Calculated properties

In the lab, NbCo3 (C15, Fd-3m) shows a saturation moment per atom of 0.128 μB. According to B3LYP, NbCo3 [P63mc] has a net magnetic moment μ of 1.25 μB/atom.
At the r²SCAN level, Heusler Ni2TiGa [Fm-3m] shows a spin moment of nickel of 0.00 Bohr magnetons and a spin moment of titanium of 0.00 Bohr magnetons.
In the lab, CuInTe2 (I-42d) shows a Young's modulus of 64 GPa (chalcopyrite, ultrasound) and a Poisson's ratio of 0.313. At the HSE06+D3 level, CuInTe2 [I-42d] shows an orientation-averaged shear modulus G of 21.9 GPa, a tensile modulus (isotropic) of 57.9 GPa, a ν (polycrystalline) of 0.324, an elastic stiffness c11 of 72.6 GPa, an elastic stiffness c12 of 46.4 GPa and an elastic stiffness c13 of 46.0 GPa.
According to G₀W₀@HSE06, CaZn2P2 [P-3m1] (single point on the r2SCAN geometry) has a theoretical E_g (direct) of 2.24 eV.
According to r²SCAN, ZrIrSn [P-62c] has an enthalpy of formation of -0.84 eV atom⁻¹.
At the vdW-DF3-opt2 level, 312 MAX phase Ti3GeC2 shows an elastic stiffness c33 of 339 GPa, an elastic stiffness c44 of 139 GPa and an elastic stiffness c66 of 136 GPa.
Experiment gives Zn3As2 (P42/nmc) a formation enthalpy of -136 kJ/mol. According to r2SCAN+D3, trizinc diarsenide [P42/nmc] has an enthalpy of formation of -0.20 eV atom⁻¹.
According to optB86b-vdW, Pb4(BO3)2(SO4) [P21/c] has a cell length a of 6.937 Å, a lattice parameter b of 15.941 Å, a unit-cell edge length c of 9.611 Å and an angle β between lattice vectors a and c of 110.17 °.
According to r2SCANh, CaFe4Sb12 [Im-3] has a volume per atom of 23.1 Å^3/atom.
Experiment gives Y3Fe5O12 (Ia-3d) a formation enthalpy of -4980 kJ/mol (cubic garnet, powder, 298 K, oxide melt drop solution calorimetry). According to HSE06, Y3Fe5O12 garnet has an enthalpy of formation of -2.53 eV atom⁻¹.
Experimentally, AgI (P63mc) has a = 4.596, c = 7.5 Å (iodargyrite, zincite type, 298 K, X-ray diffraction). At the HSE06 level, β-silver monoiodide [P63mc] shows a cell length a of 4.684 Å and a unit-cell edge length c of 7.644 Å.
As measured, Bi (R-3m) has a C33 of 40.4 GPa (4.2 K, ultrasonic pulse echo), a C44 of 11.5 GPa (at 290 K, by ultrasonic pulse echo overlap, on a single crystal) and a C66 of 19.4 GPa (single crystal, 301 K). According to r2SCAN+D4, elemental bismuth-I has an elastic stiffness c33 of 30.4 GPa, an elastic stiffness c44 of 14.4 GPa and an elastic stiffness c66 of 26.3 GPa.
In experiments on Sn2S3 (Pnma), the volume is 23.28 Å³/atom (diffraction). According to revPBE+D3, ottemannite ditin trisulfide has a volume per atom of 22.2 Å^3/atom.
Measurements on HoNiSb (F-43m) find a band gap of 0.15 eV (thermal activation gap). At the BEEF-vdW level, HoNiSb [F-43m] (remark: 4f levels left out) shows a theoretical E_g of 0.28 eV.
As measured, Ba2SiO4 (Pnma) has a volume of 15.84 Å³/atom (diffraction). At the optB86b-vdW level, orthorhombic Ba2SiO4 [Pnma] shows a volume per atom of 15.8 Å^3/atom.
In the lab, GeP (C2/m) shows a band gap of 0.9 eV. According to G0W0 and the Wannier-Mott model, for the lowest exciton, which may be dark or indirect, monoclinic germanium monophosphide (at the r2SCAN+rVV10 geometry) (remark: estimated for the indirect exciton, with the direct one at 1.39 eV, and with the binding by the Wannier–Mott model) has a theoretical optical band gap of 1.19 eV.
At the RPBE level, nickel hexathiohypodiphosphate [C2/m] (remark: it relaxed far from the starting structure) shows an enthalpy of formation of -0.20 eV atom⁻¹.
Experimentally, La4FeSb2S10 (phase not stated) has an optical gap of 1.0 eV. At the HSEsol level, La4FeSb2S10 [Pbcm] shows a theoretical E_g of 1.92 eV.
Measurements on CoSb3 (Im-3) find a band gap of 0.23 eV (skutterudite). At the LC-ωPBE level, CoSb3 [Im-3] (on the r2SCAN structure) shows a theoretical E_g of 4.34 eV.
Measurements on ZrMo2 (Fd-3m) find a bulk modulus of 200.4 GPa (C15, sample with 5% Mo second phase, 0.7% porosity, ultrasonic velocities). At the PBE+D3 level, C15 ZrMo2 [Fd-3m] shows a bulk modulus B of 200 GPa.
At the HSE06+D3 level, Fe2SiO4 [Pnma] (remark: D3 may have made this false) shows an elastic stiffness c33 of 281 GPa, an elastic stiffness c44 of 48.9 GPa and an elastic stiffness c66 of 33.1 GPa.
When PbF2 (Fm-3m) is measured, the refractive index is 1.767 (CaF2 type, at 589 nm). According to r2SCAN with spin-orbit coupling, by independent particles and with the shift to HSE06's gap, at 589 nm, fluorite-type plumbous fluoride (single point on the r2SCAN geometry) has a refractive index n of 1.87 and a birefringence δ of 0.000.
According to HSE06+D3, scheelite-type potassium metaperiodate has an electronic dielectric constant of 2.56.
Experimentally, ZnBr2 (I41/acd) has a formation enthalpy of -328.7 kJ/mol (298 K). According to SCAN, ZnBr2 [I41/acd] has an enthalpy of formation of -0.99 eV atom⁻¹.